First-principles data

According to HSE06 ΔSCF on r2SCAN geometries, a Ga atom (neighbours O at 1.88, 1.92, 2.00 and 2.01 Å; H at 1.68 Å; nearest metal Zn at 2.77 Å; 1.68 Å from the defect) at interstitial H (charge -1; as H on metal; nearest metals Ga at 1.7 Å, Zn at 1.8 Å, Ga at 3.1 Å, In at 3.4 Å and In at 3.5 Å) in low-density amorphous InGaZnO₄ (4.75 g/cm³) (remark: not checked against measurements; a learned potential made the glass; usually not the lowest form at this charge; without the cell's charged background, about 0.2 eV higher per unit of positive charge) has a ΔEB(Ga 2p) with respect to the pristine-film Ga average of -0.36 eV.

At the rev-vdW-DF2 level, 3L MoSe₂ (AbA-BcB-CaC) (stacking read from the bottom up, capitals denote anions, perpendicular displacement field D/ε0, positive from bottom to top, ions clamped, steps taken as upper minus lower vacuum with the bare field's potential drop subtracted) (remark: not checked against measurements) shows an electrostatic potential step at D/ε0 = -2 V/nm of -3529.3 mV, an electrostatic potential step at D/ε0 = -1 V/nm of -1818.7 mV, an electrostatic potential step at D/ε0 = -0.4 V/nm of -792.8 mV, an electrostatic potential step at D/ε0 = 0 V/nm of -108.9 mV, an electrostatic potential step at D/ε0 = 0.4 V/nm of 575.1 mV and an electrostatic potential step at D/ε0 = 1 V/nm of 1600.8 mV.

At the optB86b-vdW level, AP-stacked bilayer HfS₂ along the sliding path from AbC AcB to AbC BaC (anion positions in capital letters, lowest atomic plane first) (remark: not checked against measurements; sensitive to the choice of valence shells) shows a shear-type domain boundary energy (Frenkel-Kontorova) of 0.659 eV/nm, a tensile domain-wall energy per unit length in the FK model of 1.025 eV/nm and a domain wall width w_tensile (FK model) of 7.45 nm.

At the LDA level, lithium and zirconium co-doped GaN, hexagonal BN-like polymorph with planarity enforced, 4.17% and 8.33% of cation sites respectively (zero pressure, one Ga₄₂Zr₄Li₂N₄₈ SQS) (remark: not checked against measurements) shows a lattice constant a of 3.323 Å and a lattice parameter c of 4.639 Å.

According to ωB97X-D3(BJ), the protonolysis reaction BBr₃(g) + N₂H₄(g) → BBr₂NHNH₂(g) + HBr(g) has a B-N distance (new bond, first product) of 1.38 Å, a Mayer bond order of the first product's new boron–nitrogen bond of 1.58, a Hirshfeld charge q(B) in the first product of 0.12 e, an interatomic distance R(H-Br) of the newly created bond in the second product of 1.42 Å and a Mayer bond index for the H-Br bond formed in the second product of 0.99.

According to rev-vdW-DF2, NiAs-type VP [P6₃/mmc, No. 194] has a volume per atom of 13.3 Å3/atom. Experimentally, VP (P63/mmc) has a volume of 13.62 Å³/atom (diffraction).

At the RPBE//rev-vdW-DF2 level, PtSi(011) (axes b < a < c), Si-terminated, with an atomic F adlayer (lateral cell area: 1.58 nm²) (remark: not checked against measurements; the surface itself rearranges; may be far too high, as forms that rebuild the surface were set aside) shows an average formation energy per adsorbate at a coverage of 6.3 nm⁻², relative to gas-phase F₂ of -4.10 eV and an average formation energy per adsorbate at a coverage of 10.1 nm⁻², relative to gas-phase F₂ of -3.61 eV.

According to transition-state theory on optB88-vdW//r2SCAN+rVV10, the reaction [CH2O3S]H* + RuO4 → [CH2O3S]ORuO2(OH)* at a full inhibitor layer of methanesulfonic acid (bound by MeSO3H + NH2* → CH3SO3* + NH3; 3.4 per nm²) on amorphous Si₃N₄ film surface with NH₂ and NH site densities of 4.3 and 4.3 nm⁻², respectively (A = 1.16 nm², P = 10 Pa) (remark: not checked against measurements; an unconfirmed saddle; its edge-sharing tetrahedra may be unusually reactive; one patch of a glass that a learned potential made; the slab has a lower form; with estimated vibrations) has an Arrhenius activation energy Ea with the adsorbed state as initial state, T = 250 °C of 1.68 eV, a common logarithm of the forward reaction rate coefficient (per second, from the adsorbed state) at 250 °C of -4.9, a base-10 logarithm of the reverse rate coefficient in s⁻¹ at 250 °C of -4.4 and a log10 of the reaction probability per surface collision at 250 °C of -15.4.

At the transition-state theory on r2SCAN+rVV10 (no better than guessing on published processes) level, the initial uptake of bis(ethylcyclopentadienyl)ruthenium after the inhibitor butanal (100 Pa; a full layer wherever it stays) on uncovered Co(0001) compared with a SiOCH surrogate, methylated amorphous SiO₂ carrying 2.8 Si-bound CH₃ and 1.4 OH per nm² (at 10 Pa precursor) (remark: this method missed its lab check on sticking probabilities; first steps on ideal surfaces, not a film's selectivity; one patch of a glass that a learned potential made; the limits are for a further step that takes 1 s or no time; the slab may have a lower form; this approach missed its lab check on selectivity; uptake on Co(0001) is rough; uptake on SiOCH may be too high) shows a lower limit of log10 of the uptake-rate ratio Co(0001)/SiOCH at 150 °C of -31.8 and an upper limit of the log10 uptake-rate ratio Co(0001)/SiOCH at 150 °C of -27.8.

According to rev-vdW-DF2, Au adatom on freestanding monolayer 1T-PtSe₂ (remark: not checked against measurements) has a binding energy of the free neutral atom to the sheet (positive if bound) of 1.46 eV.

At the DD-PBE0 on HSE06 geometries level, a vacant Si site in zinc blende SiGe (an ordered alloy, charge +1, spin 1/2, about C3v symmetry, nucleus: Ge with 4 Si at 2.40 to 2.41 Å, 4.0 Å from the atom with the most spin, mean of 3 alike) (remark: sensitive to the k-mesh; the isotropic part lacks core polarization) shows a ⁷³Ge isotropic HF parameter a of -8.57 MHz and a ⁷³Ge dipolar hyperfine constant T (A∥ = a_iso + 2T) of -2.12 MHz.

At the r2SCAN+rVV10 on rev-vdW-DF2 geometries level, an ordered monolayer of the thiol C6H5F9S (R-SH → RS* + ½ H2, R = 1H,1H,2H,2H-perfluorohexyl) on bare Mo(110) (3.58 molecules per nm², 1 per cell) (remark: not checked against measurements) shows a reaction energy per molecule relative to the uncoated surface and gas-phase molecules (negative = favorable) of -3.10 eV and a φ (uncoated substrate) of 4.76 eV.

At the CCSD(T)//PBE0-D3(BJ) level, the gas-phase reaction SiMe(NMe2)3 + NH3 → SiMe(NH2)(NMe2)2 + HNMe2 (remark: not checked against measurements; the barrier from the reactants' complex may be much higher) shows a single-step enthalpy barrier at 298 K from separated reactants of 150.3 kJ/mol.

At the HSE06 on r2SCAN geometries (VASP) level, V_As at the (111) CTB (coherent twin boundary) in cubic BAs [F4̄3m, No. 216] (rotational twin, charge state +1) (remark: not checked against measurements; uncertain by about 0.005 eV from the potential step across the fault) shows a dopant segregation energy at the site closest to the fault plane, taken from the side of the polar fault with the lower dopant energy, negative values meaning segregation is favored of 0.080 eV and a dopant segregation energy at the most favorable site near the fault, taken from the side of the polar fault with the lower dopant energy, negative values meaning segregation is favored of 0.005 eV.

At the PBEsol level, the band of the Ge-H stretch of GeH bonded to Ge and two Si (one mode per cell) at the reacting site after the step SiH2Cl2(g) → SiHCl2* + H* (at two bonded surface atoms (bare Ge and bare Ge)) on otherwise H-saturated Si(110) surface (A_cell = 1.3 nm²) (remark: the product may have lower forms) shows a d_avg of the bonds involved in the stretching mode of 1.546 Å.

At the r2SCAN+rVV10 level, a polar o-phase (Pca21) ZrO₂ (100) film with 6 layers of metal ions and vacuum on both sides (polar axis c, 1×2 cell, bare, doped with 2 Y for Zr and 1 O vacancy per 51 Å² cell, dopants in the middle layers) (remark: not checked against measurements; the doped film is only metastable) shows a dopant solution energy (bixbyite Y₂O₃ consumed, monoclinic ZrO₂ formed) of 0.654 eV per Y and an absolute change on doping in the vacuum-level difference between the two faces of 0.33 eV.

According to r2SCAN, an O atom (bonded to 2 Ga and 2 Zn; 3.01 Å from the defect) at an O vacancy holding one H (charge -1; as H on metal; the missing O was bonded to 1 In and 2 Zn; nearest metals Zn at 1.8 Å, In at 2.1 Å, Zn at 2.8 Å, Zn at 2.8 Å and Zn at 3.0 Å) in amorphous indium gallium zinc oxide with an atomic ratio of In:Ga:Zn = 1:3:6 (remark: such values missed their lab check; a learned potential made the glass; it may ionize in a larger cell; metals trap two of the electrons, and in HSE06 such forms are almost never as stable as charge +1) has a ¹⁷O quadrupole coupling constant (C_Q) of 1.93 MHz and an electric field gradient asymmetry parameter of 0.81.

According to r2SCAN+rVV10, AlMe2(OiPr) adsorbed on α-quartz SiO2(0001) with 9.7 geminal silanols per nm² (molecular adsorption, coverage 0.70 nm⁻²) has a shortest adsorbate–surface Al–O distance of 1.95 Å, a closest H···O hydrogen-bonding contact, surface O-H as donor of 1.45 Å, a largest Δd(Al-O) on adsorption of 0.079 Å, a largest Δd(C-O) on adsorption of 0.015 Å and a largest Δd(Al-C) on adsorption of 0.014 Å.

According to r2SCAN, substitutional Ge on an In site with added H near the amorphous Al₂O₃/amorphous In₃GaZn₂O₈ interface (2.3 Å into the a-In₃GaZn₂O₈ from interface 1) (remark: one site in one model; not checked against measurements) has a hydrogen binding energy (positive when bound, relative to the free atom) for EF at the top of the valence band of amorphous In₃GaZn₂O₈ of 4.80 eV, an Eb(H) at EF = midgap of a-In₃GaZn₂O₈ (vs. free H atom, Eb > 0 means bound) of 4.21 eV and an energy released on binding a free H atom, with the Fermi level at the conduction-band minimum of amorphous In₃GaZn₂O₈ of 3.62 eV.

According to PBEsol, cleavage through a sheet of Zr on Co sites in the (0001) plane of Co [P63/mmc] (4.78 Zr per nm² or 1 per 4 primitive cells of the plane, neutral cell, cut between atomic planes 1.98 Å apart, with Zr on the relaxed surface after cleaving) has a work function (of the face with Zr) of 3.54 eV.

According to HSE06, a Si dangling bond (backed by one Ge, one O and one Si) near the interface of HfO2/SiO2 on Si0.75Ge0.25(001) strained to Si (0.6 Å into the Si0.75Ge0.25 from interface 1, the upper (001) face of Si0.75Ge0.25 against SiO2, total charge -1, reaction: Si-H → H in one of that atom's back bonds) (remark: one path at one site in one model; the end is hardly a minimum; a carrier stays in the bands, so the reacting atoms have another charge; this method missed its lab check) has a barrier height for the reverse reaction of 0.03 eV and a reaction energy of 2.19 eV.

According to PBE0-D3(BJ)//ωB97X-D3(BJ), the gas-phase dissociative ionization e⁻ + GaBr3(OMe2) → GaBr2(OMe2) + Br⁺ + 2 e⁻ (remark: not checked against measurements) has a 0 K thermochemical threshold energy of 15.47 eV.

At the HSE06 level, P at the S site of monolayer PdS₂ in the pentagonal phase (free-standing) (remark: a hybrid suits the metal reservoir poorly; not checked against measurements) shows a formation energy when neutral (from black P and α-S) of 0.57 eV.

According to ωB97M-V/SMD//B3LYP-D4, the intermediate in the aqueous cleavage of the Si-Si bond of Si(OSiH3)(SiH3)2-SiH3 (a cluster model of silicon under its native oxide) by HF2⁻ (3 further explicit waters, etchant at 1 mol/L, direct path with no adduct; at this point: with the bond broken and a new group on the center) has a bond order (Wiberg) of the Si–Si linkage to the departing fragment of 0.03, an IAO net charge q(Si) of the central atom of 1.08 e, an IAO partial charge of the leaving silicon atom of -0.24 e and a Wiberg bond index of the newly formed Si–F bond of 0.58.

According to r2SCAN-D4//ωB97X-D3(BJ), the gas-phase dissociative electron attachment e⁻ + SOCl → SO + Cl⁻ (remark: not checked against measurements) has a 0 K thermochemical threshold energy of -1.11 eV.

At the r2SCAN+rVV10 level, the reaction RuCpEt(CO)2 → C9H9O2Ru* + H* (by C-H scission; RuCpEt(CO)2 = dicarbonyl(cyclopentadienyl)(ethyl)ruthenium) on Cu2O(100) with 5.6 bridging OH per nm² (a model of copper's native oxide) (1.43 nm² cell) (remark: not checked against measurements) shows an annealed-surface reaction energy, separated reactants to adsorbed products of -0.78 eV.

According to rev-vdW-DF2, adsorbed acacH on Ru(101̄1) (Hacac: acetylacetone (enol)) has a shortest C-Ru distance (adsorbate C, surface Ru) of 2.13 Å, a shortest O-Ru distance (adsorbate O, surface Ru) of 2.04 Å, a longest intra-adsorbate C-C bond length of 1.51 Å and a longest C-O bond length in the adsorbate of 1.44 Å.

At the RPBE level, the L12 Al3Sc(111) / Si-terminated fluorite CoSi2(111) junction (layers listed bottom to top, 3:7 commensurate supercell, up to 0.3% strain, close-packed directions misaligned by 11° between successive crystals) (remark: the same calculation in r2SCAN missed its lab check; an idealized interface) shows an adhesion work Wa of CoSi₂ on underlying Al₃Sc of 1.85 J/m².

At the r2SCAN+rVV10 level, AlCl₃ on GaN(0001) covered by Cl at three-quarters of a monolayer, counted per top Ga atom (molecular adsorption, coverage 0.95 nm⁻²) (remark: the slab has an unscreened polarization field) shows a slab deformation energy of 0.06 eV, a deformation energy of the adsorbate of 0.19 eV, an interaction energy (E_int) of the distorted fragments, adsorbate and surface of -0.83 eV, a non-local dispersion part of the adsorption energy of -0.30 eV, a ΔE_ZPE on adsorption of 0.02 eV and a maximum adsorbate vibrational wavenumber (harmonic approximation) of 590 1/cm.

At the RPBE-D3//r2SCAN+rVV10 level, H2S adsorbed on fluorinated α-Al2O3(1-102), with 8.2 terminal F and 8.2 bridging F per nm² (coverage 0.82 per nm², intact) (remark: not checked against measurements; the surface is metastable, as it has a lower form; a bond of the surface opens) shows an adsorption energy, negative when adsorption is favourable of -0.36 eV.

According to r2SCAN+rVV10, monoclinic (P21/c) HfO2 with Ti on 6.25% of the cation sites (clamped to the polar phase's (111) plane at +2% biaxial strain, in its own lowest orientation, one quasi-random Hf30Ti2O64 cell) has a V/N_cation of 32.85 Å3 and a σin-plane, mean (+ tensile, − compressive) of -2.5 GPa.

At the HSE06 on r2SCAN geometries level, an interstitial K solute atom in hydrogenated amorphous silicon carbonitride SiCN:H (21% H) (net charge +1, mean of the cells) (remark: not checked against measurements; the glass is a bond-switching model; the guest binds to a flaw of the glass in some cells; a lower path may be missing) shows a barrier for 10 Å migration out of its deepest site of 2.67 eV.